First-principles data

Formula; Symmetry; System; measured; Functional; Result
BaIrNiO6Rb; R-3m, rhombohedral; double counting: following, kelvin: 600; -; r2SCAN+DMFT at 600 K, paramagnetic; "DMFT spectral gap in the paramagnetic state 0.0 eV; largest PM-state long-lived site magnetic moment along one axis calculated with DMFT 1.80 μB; highest DMFT-calculated instantaneous local moment along the quantization axis 1.86 μB"
Ca9La3Ni3Ti5TaN18; Fmm2; double counting: fixed, bands: pbesol, kelvin: 600; -; PBEsol+DMFT at 600 K with a fixed double counting, paramagnetic; "DMFT spectral gap in the paramagnetic state 0.0 eV; m*/m_band (DMFT) 3.23; DMFT electronic specific heat coefficient per formula unit 163.9 mJ/(mol K²); largest PM-state long-lived site magnetic moment along one axis calculated with DMFT 0.64 μB; highest DMFT-calculated instantaneous local moment along the quantization axis 1.12 μB"
Co8Ir2Pd9Sn intermetallic; P4/mmm, tetragonal; double counting: fixed, bands: r2scan, kelvin: 600; -; r2SCAN+DMFT at 600 K with a fixed double counting, paramagnetic; "DMFT spectral gap in the paramagnetic state 0.0 eV; largest PM-state long-lived site magnetic moment along one axis calculated with DMFT 1.31 μB; highest DMFT-calculated instantaneous local moment along the quantization axis 1.77 μB"
Fe5B3 (iron boride); I4/mcm, tetragonal; double counting: fixed, bands: r2scan, kelvin: 600; -; r2SCAN+DMFT at 600 K with a fixed double counting, paramagnetic; "DMFT spectral gap in the paramagnetic state 0.0 eV; largest PM-state long-lived site magnetic moment along one axis calculated with DMFT 0.90 μB; highest DMFT-calculated instantaneous local moment along the quantization axis 1.93 μB"
Co3Pt intermetallic; Pmmn, orthorhombic; -; -; r2SCAN+DMFT at 600 K with a fixed double counting, paramagnetic; "DMFT spectral gap in the paramagnetic state 0.0 eV; highest DMFT-calculated instantaneous local moment along the quantization axis 1.62 μB; largest PM-state long-lived site magnetic moment along one axis calculated with DMFT 0.82 μB"
tetragonal spinel CoO4V2; -; j: 0.3, double counting: following, bands: pbesol, kelvin: 600; -; PBEsol+DMFT at 600 K with J = 0.3 eV, paramagnetic; "DMFT spectral gap in the paramagnetic state 0.0 eV; largest PM-state long-lived site magnetic moment along one axis calculated with DMFT 2.83 μB; highest DMFT-calculated instantaneous local moment along the quantization axis 2.86 μB"
CoRu3; P-3m1; double counting: fixed, bands: pbesol, kelvin: 600; -; PBEsol+DMFT at 600 K with a fixed double counting, paramagnetic; "DMFT spectral gap in the paramagnetic state 0.0 eV; m*/m_band (DMFT) 1.90; DMFT electronic specific heat coefficient per formula unit 28.0 mJ/(mol K²); largest PM-state long-lived site magnetic moment along one axis calculated with DMFT 0.93 μB; highest DMFT-calculated instantaneous local moment along the quantization axis 1.68 μB"
RuRe2O6 (ruthenium rhenium oxide); Pbcn, orthorhombic; double counting: following, bands: r2scan, kelvin: 600; -; r2SCAN+DMFT at 600 K, paramagnetic; "DMFT spectral gap in the paramagnetic state 0.0 eV; m*/m_band (DMFT) 1.20"
V5CrGa3N3 (vanadium chromium gallium nitride); P31m, trigonal; double counting: following, bands: pbesol, kelvin: 600; -; PBEsol+DMFT at 600 K, paramagnetic; "DMFT spectral gap in the paramagnetic state 0.0 eV; largest PM-state long-lived site magnetic moment along one axis calculated with DMFT 1.87 μB; highest DMFT-calculated instantaneous local moment along the quantization axis 2.66 μB"
LaFeGa4Ge2; P4/mmm; double counting: fixed, bands: r2scan, kelvin: 600; -; r2SCAN+DMFT at 600 K with a fixed double counting, paramagnetic; "DMFT spectral gap in the paramagnetic state 0.0 eV; m*/m_band (DMFT) 1.34; DMFT electronic specific heat coefficient per formula unit 13.8 mJ/(mol K²); largest PM-state long-lived site magnetic moment along one axis calculated with DMFT 0.59 μB; highest DMFT-calculated instantaneous local moment along the quantization axis 1.79 μB"
LaThCo2Ni8 intermetallic; P6/mmm, hexagonal; double counting: fixed, kelvin: 600; -; PBEsol+DMFT at 600 K with a fixed double counting, paramagnetic; "DMFT spectral gap in the paramagnetic state 0.0 eV; m*/m_band (DMFT) 1.70; DMFT electronic specific heat coefficient per formula unit 89.5 mJ/(mol K²); largest PM-state long-lived site magnetic moment along one axis calculated with DMFT 0.60 μB; highest DMFT-calculated instantaneous local moment along the quantization axis 1.51 μB"
ZrTiMn4; R3m; double counting: fixed, bands: r2scan, kelvin: 600; -; r2SCAN+DMFT at 600 K with a fixed double counting, paramagnetic; "DMFT spectral gap in the paramagnetic state 0.0 eV; largest PM-state long-lived site magnetic moment along one axis calculated with DMFT 1.10 μB; highest DMFT-calculated instantaneous local moment along the quantization axis 2.34 μB"
Ti5Fe2AlC5 (titanium iron aluminum carbide); P4/mmm, tetragonal; double counting: fixed, bands: pbesol, kelvin: 600; -; PBEsol+DMFT at 600 K with a fixed double counting, paramagnetic; "DMFT spectral gap in the paramagnetic state 0.0 eV; m*/m_band (DMFT) 3.13; DMFT electronic specific heat coefficient per formula unit 50.3 mJ/(mol K²); largest PM-state long-lived site magnetic moment along one axis calculated with DMFT 1.52 μB; highest DMFT-calculated instantaneous local moment along the quantization axis 2.16 μB"
SrMn2Co2Al2Ge2; P4mm; double counting: fixed, kelvin: 600; -; r2SCAN+DMFT at 600 K with a fixed double counting, paramagnetic; "DMFT spectral gap in the paramagnetic state 0.0 eV; highest DMFT-calculated instantaneous local moment along the quantization axis 3.10 μB"
NbV2O3 (niobium vanadium oxide); P4/mmm, tetragonal; double counting: following, bands: pbesol, kelvin: 600; -; PBEsol+DMFT at 600 K, paramagnetic; "DMFT spectral gap in the paramagnetic state 0.0 eV; m*/m_band (DMFT) 2.43; DMFT electronic specific heat coefficient per formula unit 24.7 mJ/(mol K²); DMFT local moment m_loc on long timescales 1.01 μB; equal-time local moment from DMFT 1.99 μB"
Ti2Te3; Pbcn; double counting: fixed, bands: pbesol, kelvin: 600; -; PBEsol+DMFT at 600 K with a fixed double counting, paramagnetic; "DMFT spectral gap in the paramagnetic state 0.0 eV; m*/m_band (DMFT) 1.66; DMFT electronic specific heat coefficient per formula unit 28.2 mJ/(mol K²); largest PM-state long-lived site magnetic moment along one axis calculated with DMFT 0.59 μB; highest DMFT-calculated instantaneous local moment along the quantization axis 1.68 μB"
Ca5LaCo6N6; P-4m2; -; -; r2SCAN+DMFT at 600 K with a fixed double counting, paramagnetic; "DMFT spectral gap in the paramagnetic state 0.0 eV; highest DMFT-calculated instantaneous local moment along the quantization axis 1.63 μB; largest PM-state long-lived site magnetic moment along one axis calculated with DMFT 1.06 μB"
Cr23C6-type B6Ni23; -; double counting: fixed, bands: pbesol, kelvin: 600; -; PBEsol+DMFT at 600 K with a fixed double counting, paramagnetic; "DMFT spectral gap in the paramagnetic state 0.0 eV; m*/m_band (DMFT) 1.67; DMFT electronic specific heat coefficient per formula unit 100.6 mJ/(mol K²); largest PM-state long-lived site magnetic moment along one axis calculated with DMFT 0.38 μB; highest DMFT-calculated instantaneous local moment along the quantization axis 1.06 μB"
Co3In7; Im-3m; double counting: fixed, bands: r2scan, kelvin: 600; -; r2SCAN+DMFT at 600 K with a fixed double counting, paramagnetic; DMFT spectral gap in the paramagnetic state 0.0 eV
Ta2W3Mo2; R-3m; -; -; PBEsol+DMFT at 600 K with a fixed double counting, paramagnetic; "DMFT spectral gap in the paramagnetic state 0.0 eV; m*/m_band (DMFT) 1.02; DMFT electronic specific heat coefficient per formula unit 7.6 mJ/(mol K²); highest DMFT-calculated instantaneous local moment along the quantization axis 1.71 μB; largest PM-state long-lived site magnetic moment along one axis calculated with DMFT 0.09 μB"
RuOs2O6 (ruthenium osmium oxide); P42/mnm, tetragonal; double counting: following, bands: pbesol, kelvin: 600; -; PBEsol+DMFT at 600 K, paramagnetic; "DMFT spectral gap in the paramagnetic state 0.0 eV; m*/m_band (DMFT) 1.05; DMFT electronic specific heat coefficient per formula unit 15.9 mJ/(mol K²); largest PM-state long-lived site magnetic moment along one axis calculated with DMFT 0.17 μB; highest DMFT-calculated instantaneous local moment along the quantization axis 1.37 μB"
FePd2Pt intermetallic; P4/mmm, tetragonal; double counting: fixed, kelvin: 600; -; r2SCAN+DMFT at 600 K with a fixed double counting, paramagnetic; "DMFT spectral gap in the paramagnetic state 0.0 eV; largest PM-state long-lived site magnetic moment along one axis calculated with DMFT 2.95 μB; highest DMFT-calculated instantaneous local moment along the quantization axis 3.08 μB"
Ni2CoS6; P-3; double counting: fixed, bands: r2scan, kelvin: 600; -; r2SCAN+DMFT at 600 K with a fixed double counting, paramagnetic; "DMFT spectral gap in the paramagnetic state 0.0 eV; largest PM-state long-lived site magnetic moment along one axis calculated with DMFT 0.66 μB; highest DMFT-calculated instantaneous local moment along the quantization axis 1.45 μB"
HfTiMn2; Fm-3m; double counting: fixed, bands: pbesol, kelvin: 600; -; PBEsol+DMFT at 600 K with a fixed double counting, paramagnetic; "DMFT spectral gap in the paramagnetic state 0.0 eV; m*/m_band (DMFT) 1.87; DMFT electronic specific heat coefficient per formula unit 31.2 mJ/(mol K²); largest PM-state long-lived site magnetic moment along one axis calculated with DMFT 1.03 μB; highest DMFT-calculated instantaneous local moment along the quantization axis 2.23 μB"
NiMoN2; P63/mmc; double counting: fixed, bands: r2scan, kelvin: 600; -; r2SCAN+DMFT at 600 K with a fixed double counting, paramagnetic; DMFT spectral gap in the paramagnetic state 0.0 eV
MoCo; P4/mmm; double counting: fixed, bands: r2scan, kelvin: 600; -; r2SCAN+DMFT at 600 K with a fixed double counting, paramagnetic; "DMFT spectral gap in the paramagnetic state 0.0 eV; m*/m_band (DMFT) 1.30; DMFT electronic specific heat coefficient per formula unit 3.4 mJ/(mol K²); largest PM-state long-lived site magnetic moment along one axis calculated with DMFT 0.17 μB; highest DMFT-calculated instantaneous local moment along the quantization axis 1.75 μB"
Co2RuBe3 intermetallic; C2/m, monoclinic; double counting: fixed, bands: r2scan, kelvin: 600; -; r2SCAN+DMFT at 600 K with a fixed double counting, paramagnetic; "DMFT spectral gap in the paramagnetic state 0.0 eV; m*/m_band (DMFT) 1.50; DMFT electronic specific heat coefficient per formula unit 22.9 mJ/(mol K²); largest PM-state long-lived site magnetic moment along one axis calculated with DMFT 0.34 μB; highest DMFT-calculated instantaneous local moment along the quantization axis 1.35 μB"
BaCoN (barium cobalt nitride); Cmcm, orthorhombic; double counting: fixed, bands: pbesol, kelvin: 600; -; PBEsol+DMFT at 600 K with a fixed double counting, paramagnetic; "DMFT spectral gap in the paramagnetic state 0.0 eV; m*/m_band (DMFT) 2.64; DMFT electronic specific heat coefficient per formula unit 25.0 mJ/(mol K²); largest PM-state long-lived site magnetic moment along one axis calculated with DMFT 0.91 μB; highest DMFT-calculated instantaneous local moment along the quantization axis 1.64 μB"
Cu2AlS3 (copper aluminum sulfide); Cc, monoclinic; -; -; PBEsol+DMFT at 600 K with a fixed double counting, paramagnetic; "DMFT spectral gap in the paramagnetic state 0.0 eV; m*/m_band (DMFT) 1.03; DMFT electronic specific heat coefficient per formula unit 7.8 mJ/(mol K²); highest DMFT-calculated instantaneous local moment along the quantization axis 0.45 μB; largest PM-state long-lived site magnetic moment along one axis calculated with DMFT 0.04 μB"
TaRu7 intermetallic; P-6m2, hexagonal; -; -; r2SCAN+DMFT at 600 K with a fixed double counting, paramagnetic; "DMFT spectral gap in the paramagnetic state 0.0 eV; m*/m_band (DMFT) 1.10; DMFT electronic specific heat coefficient per formula unit 22.9 mJ/(mol K²); highest DMFT-calculated instantaneous local moment along the quantization axis 1.57 μB; largest PM-state long-lived site magnetic moment along one axis calculated with DMFT 0.10 μB"
V2Cr4Ga3N3; Cmcm; double counting: following, bands: r2scan, kelvin: 600; -; r2SCAN+DMFT at 600 K, paramagnetic; "DMFT spectral gap in the paramagnetic state 0.0 eV; highest DMFT-calculated instantaneous local moment along the quantization axis 2.53 μB"
CoBi3 intermetallic; P-3m1, trigonal; double counting: fixed, bands: r2scan, kelvin: 600; CoBi3 (Pnma): band gap 0 eV (a metal, no gap); r2SCAN+DMFT at 600 K with a fixed double counting, paramagnetic; DMFT spectral gap in the paramagnetic state 0.0 eV